Computed values

Within PBEsol+SOC, hexagonal close-packed tin is found to have an electronic density of states near the Fermi level (within about 0.2 eV) of 0.525 states/eV per atom and a mean Fermi speed of 11.99 10⁵ m/s.
When NiSi2 (Fm-3m) at ambient pressure is measured, the plasma energy is 4.6 eV. fluorite-type nickel disilicide (at 2 GPa) was studied in DFT-PBEsol, where its electronic density of states near the Fermi level (within about 0.2 eV) equals 0.292 states/eV per atom, its mean Fermi speed equals 6.510 10⁵ m/s, its ħω_p (directional average) equals 5.498 eV and its direction-averaged ρλ equals 12.98 10⁻¹⁶ Ω m².
hcp cadmium (at 1 GPa) was studied in PBEsol+D3(BJ), where its electronic density of states near the Fermi level (within about 0.2 eV) equals 0.213 states/eV per atom and its mean Fermi speed equals 14.08 10⁵ m/s.
Pt2Ga3 in P-3m1 (on the lattice of Ni2Ga3) was studied in DFT-PBE, where its electronic density of states near the Fermi level (within about 0.2 eV) equals 0.195 states/eV per atom.
Within DFT-r2SCAN, TaTiRu2 in No. 123 is found to have an electronic density of states near the Fermi level (within about 0.2 eV) of 0.723 states/eV per atom, a mean Fermi speed of 3.328 10⁵ m/s, a ħω_p (directional average) of 4.500 eV, an in-plane Drude plasma frequency of 4.458 eV, an intraband plasma frequency ωp (E ∥ c) of 4.582 eV and a direction-averaged ρλ of 10.83 10⁻¹⁶ Ω m².
CoCuGa2 in Fm-3m was studied in PW91, where its electronic density of states near the Fermi level (within about 0.2 eV) equals 0.513 states/eV per atom and its mean Fermi speed equals 5.788 10⁵ m/s.
CrB-type BaPb was studied in DFT-PBEsol, where its electronic density of states near the Fermi level (within about 0.2 eV) equals 0.423 states/eV per atom, its shear modulus (VRH average) equals 14.09 GPa, its Young's modulus E in the Hill approximation equals 36.26 GPa, its Hill-averaged Poisson ratio equals 0.286, its polycrystalline P-wave velocity equals 2.564 km/s and its aggregate shear-wave velocity VS equals 1.403 km/s.
Within WC, HfZr2CN2 in No. 164 (on the lattice of HfNb2CN2) is found to have an electronic density of states near the Fermi level (within about 0.2 eV) of 0.264 states/eV per atom.
TiCuAl in No. 107 was studied in DFT-r2SCAN, where its electronic density of states near the Fermi level (within about 0.2 eV) equals 0.638 states/eV per atom, its mean Fermi speed equals 3.267 10⁵ m/s, its ħω_p (directional average) equals 3.979 eV, its in-plane Drude plasma frequency equals 3.630 eV, its intraband plasma frequency ωp (E ∥ c) equals 4.599 eV and its direction-averaged ρλ equals 12.50 10⁻¹⁶ Ω m².
TiWRuAl in No. 216 was studied in optB88-vdW, where its electronic density of states near the Fermi level (within about 0.2 eV) equals 1.153 states/eV per atom and its mean Fermi speed equals 3.288 10⁵ m/s.
breithauptite (nickel antimonide) in No. 194 was studied in DFT-PBEsol, where its electronic density of states near the Fermi level (within about 0.2 eV) equals 0.509 states/eV per atom, its ħω_p (directional average) equals 6.345 eV, its in-plane Drude plasma frequency equals 6.516 eV, its intraband plasma frequency ωp (E ∥ c) equals 5.988 eV, its direction-averaged ρλ equals 9.735 10⁻¹⁶ Ω m² and its basal-plane ρλ equals 9.514 10⁻¹⁶ Ω m².
Within DFT-PBE, B2 titanium aluminide in No. 221 (on the lattice of TiMo) is found to have an electronic density of states near the Fermi level (within about 0.2 eV) of 1.096 states/eV per atom and a mean Fermi speed of 2.803 10⁵ m/s.